DFT results

PBE run on NiCoSi2 (P4/mmm), on the lattice of IrCoSi2 finished: mean density of states in a window of roughly ±0.2 eV centred on E_F = 0.665 states/eV per atom, average Fermi velocity = 3.602 10⁵ m/s
LDA run on Cu2FP (R-3m, #166) (remark: doubtful: it includes the strain energy of another functional's geometry) finished: E_form = -0.52 eV atom⁻¹
PBEsol run on ordered Hg0.25Zn0.75Te (Amm2, #38) finished: conduction-band effective mass = 0.05 m_e
LDA run on V2AlC MAX phase (P63/mmc) (remark: doubtful: it includes the strain energy of another functional's geometry) finished: E_form = -0.57 eV atom⁻¹; vs experiment: formation enthalpy = -188 kJ/mol, or -0.488 eV per atom (give or take 0.037, at 298 K, from a reaction's equilibrium temperature)
LDA run on Ba2O6TiZr (I4mm, #107), at the lattice parameters of Pb2ZrTiO6 finished: softest optical mode frequency at q = 0 (negative if unstable) = 67.67 cm^-1, ε_∞ (isotropic average) = 5.661, direction-averaged n(0) = 2.379, extraordinary minus ordinary refractive index = -0.023
PET-OMat-S (machine-learned potential) run on MoO9Te2 (Cmmm, #65) finished: V/N = 15.0 Å³/atom
rev-vdW-DF2 run on GeSc4Te7 (P-3m1, #164), biaxial ε_∥ = +0.8%, (0001) plane finished: cell length a = 4.161 Å, c = 23.61 Å, ρ_calc = 5.375 g cm⁻³, ⟨d_NN⟩ = 2.894 Å, shortest Te nearest-neighbour distance = 2.842 Å, maximum first-shell Te–neighbour separation r_max = 3.060 Å
PBEsol run on ordered Hf0.5Zr0.5O2 (Cmmm, #65), biaxial ε_∥ = -1%, (001) plane finished: strain energy E_s = 3.085 meV atom⁻¹, avg. in-plane stress (+ = tension) = -3.698 GPa
rev-vdW-DF2 run on cubic O4Ru, biaxial ε_∥ = +1.2%, (111) plane finished: V/N = 15.5 Å³/atom
PBE run on BiHf2LiO6 (I-42m, #121), P = 4 GPa finished: theoretical bandgap energy = 2.33 eV
MACE-MPA-0 (machine-learned potential) run on Ca2LaO6Ru (R-3, #148) (remark: not the ground state; without LO-TO splitting) finished: highest phonon wavenumber at q = 0 (without LO–TO splitting) = 663 cm^-1
SevenNet-0+D3(BJ) (machine-learned potential) run on Hf3S4Se2 (P-3m1, #164) (remark: without LO-TO splitting) finished: highest phonon wavenumber at q = 0 (without LO–TO splitting) = 331 cm^-1
r2SCAN run on AlCoIrTi (Pmmm, #47), biaxial ε_∥ = +2%, (010) plane (remark: doubtful) finished: mean density of states in a window of roughly ±0.2 eV centred on E_F = 0.382 states/eV per atom
r2SCAN run on Pb2CuCdO4 (P4/mmm) finished: E_form = -0.86 eV atom⁻¹
Stillinger-Weber (force field) run on CdSeTeZn (P3m1, #156), uniaxial strain ∥ [11-20]: +0.8% (remark: without LO-TO splitting) finished: highest phonon wavenumber at q = 0 (without LO–TO splitting) = 301 cm^-1
GLLB-SC run on O2PbSn, freestanding sheet, in-plane strain: +3.2%, biaxial finished: m_h* (harmonic average over directions) = 4.394 m_e